Simulation summary

- orthorhombic Hf2WTi2N5 in Imm2: MACE-MPA-0 (machine-learned potential) lowest optical phonon at the zone centre (negative if imaginary) -56.05 cm⁻¹
- orthorhombic W2C (ditungsten carbide) in Pnnm: r2SCAN density of states within about 0.2 eV of the Fermi level 0.482 states/eV per atom, energy relative to the P-31m structure -10.21 meV/atom
- marcasite iron ditelluride in Pnnm, under uniaxial strain of -2% in the [010] direction: PET-OMat-S (machine-learned potential) volume 21.0 Å³/atom [observed: unstrained FeTe2 (Pnnm): volume 21.44 Å³/atom (diffraction)]
- trigonal Na6S5O in P3: PBEsol lattice constant a 7.490 Å, lattice constant c 5.306 Å, density 2.024 g/cm³, mean distance to the nearest neighbour 2.264 Å, shortest distance from O to its first shell of neighbours 1.717 Å, longest distance from O to its first shell of neighbours 1.717 Å
- PdO2 in I41/amd, -1.5% uniaxial strain along [001]: PBE density of states within about 0.2 eV of the Fermi level 0.590 states/eV per atom, energy relative to the unstrained cell 2.026 meV/atom, uniaxial stress, positive in tension -2.962 GPa
- Ti3Hf2CrN6 in P-6: PBE (remark: doubtful: it includes the strain energy of another functional's geometry) formation energy -1.38 eV/atom
- CuPt-ordered InGaAs2 in R3m: PBEsol elastic constant C44 28.97 GPa
- orthorhombic ZrTi3V2N6 in Pmm2, (001) in-plane biaxial strain of -0.8%: PET-MAD-S 1.6 (machine-learned potential) volume 9.6 Å³/atom
- GeSe (germanium selenide), free-standing 2D crystal, both in-plane lattice constants changed by -1.5%: HSE06 theoretical band gap 1.01 eV
- Ta5V3N8 in Fmm2, +2.25% shear strain between [001] and [100]: PBE density of states within about 0.4 eV of the Fermi level 0.128 states/eV per atom, energy relative to the unstrained cell 3.609 meV/atom, shear stress 5.042 GPa
- orthorhombic Cu2CoSnSe4 (copper cobalt tin selenide) in Fmm2, at a pressure of 1.5 GPa: PBEsol longest distance from Sn to its first shell of neighbours 2.620 Å, change in volume -2.068 %
- rock-salt vanadium nitride in Fm-3m: LAK volume 8.9 Å³/atom [observed: volume 8.82 Å³/atom (293 K, diffraction)]
- alpha-quartz silica in P3_121: MS2 (remark: doubtful: it includes the strain energy of another functional's geometry) formation energy -2.69 eV/atom [observed: formation enthalpy -910.9 kJ/mol (298 K, Kubaschewski thermochemical tables)]
- tetragonal Cs3TiF7 in P4/mbm, under biaxial strain of +2.4% in the (001) plane, other dimensions fixed: PBE (remark: doubtful) hole mass (harmonic mean over directions) 3.629 m_e
- tetragonal Mn2AuIn in P4/mmm: PET-OMat-S (machine-learned potential) formation energy 0.08 eV/atom
- monoclinic Sc2InGaN4 in P2_1/m, (001) in-plane biaxial strain of -1.6%: PBE0 theoretical smallest direct gap 3.249 eV